Task: estimate the HSE result for B$_{7}$Se$_{3}$ (space group No. 12).
Answer: calculated minimum direct band gap 0.61 eV and calculated E$_{g}$ (with SOC) 0.50 eV

Task: estimate the r2SCAN+rVV10 result for V$_{3}$MnCo$_{4}$ (space group No. 229).
Answer: D$_{calc}$ 7.80 g cm⁻³, energy above the convex hull of competing phases 31 meV/atom, cohesion energy 4.93 eV per atom and electronic DOS g(E$_{F}$) 0.49 per eV per atom

Q: What does r2SCAN+U give for Ca$_{4}$NiO$_{5}$ (space group No. 51) (remark: the magnetic order is undecided)?
A: The net magnetization is 0.00 μB per atom.

Q: What does r2SCAN+rVV10 give for HoMnPS (space group No. 129) (remark: 4f moments left out)?
A: The maximum local magnetic moment is 3.99 μ_B, the saturation magnetic polarisation J$_{s}$ is 0.00 T, the unsigned degree of spin polarisation at E$_{F}$ is 0.00 % and the energetic preference for ferromagnetism over the lowest-lying alternative ordering is -153 meV per magnetic atom.

Q: What does HSE give for NaAl(SeO$_{4}$)$_{2}$ (space group No. 12)?
A: The calculated minimum direct band gap is 5.60 eV.

Task: estimate the r2SCAN+rVV10 result for vasilite (Pd$_{16}$S$_{7}$) (without spin polarization).
Answer: D$_{calc}$ 8.94 g cm⁻³, cohesion energy 4.35 eV per atom and electronic DOS g(E$_{F}$) 0.663 per eV per atom

Task: estimate the r²SCAN result for V$_{4}$MnCo$_{3}$ (211) (space group No. 229).
Answer: surface energy per unit area 2.95 J/m^2

Q: What does r2SCAN+U give for LiVO$_{2}$ (space group No. 141)?
A: The bulk modulus B$_{0}$ is 132 GPa.

Task: estimate the r2SCAN+rVV10 result for Ge$_{3}$MoSe$_{6}$ (space group No. 1).
Answer: formation energy -0.39 eV per atom

Q: What does r2SCAN+U give for FeVO4 (space group P21)?
A: The maximum local magnetic moment is 3.86 μ_B, the saturation magnetic polarisation J$_{s}$ is 0.00 T and the energetic preference for ferromagnetism over the lowest-lying alternative ordering is -125.7 meV per magnetic atom.
In experiments on FeVO4 (P-1), the ordered moment is 4.51 μB (for Fe, the largest of three sites, along the ellipse's major axis, at 2 K, by neutron diffraction).

Task: estimate the HSE result for monoclinic MoFeY2O6 (space group P21/c).
Answer: calculated minimum direct band gap 1.62 eV and D$_{calc}$ 5.96 g cm⁻³

Task: estimate the r²SCAN result for the (001) surface of MnInAs (space group P4/nmm).
Answer: surface energy per unit area 0.10 J/m^2

Task: estimate the r2SCAN+rVV10 result for RuO$_{4}$ (space group No. 15) (without spin polarization).
Answer: D$_{calc}$ 3.82 g cm⁻³ and cohesion energy 4.30 eV per atom
Measurements on RuO4 (monoclinic, C2/c) find a density of 3.29 g/cm³ (298 K).

Task: estimate the r²SCAN result for ThNiSn (space group F-43m).
Answer: bulk modulus B$_{0}$ 105 GPa

Q: What does r2SCAN+U give for CuCo$_{3}$O$_{4}$ (space group No. 164)?
A: The formation energy is -1.07 eV per atom.

Task: estimate the r2SCAN+U result for Ga$_{2}$Mo$_{4}$O$_{9}$ (space group No. 165).
Answer: shear modulus of elasticity 71 GPa and elastic modulus 190 GPa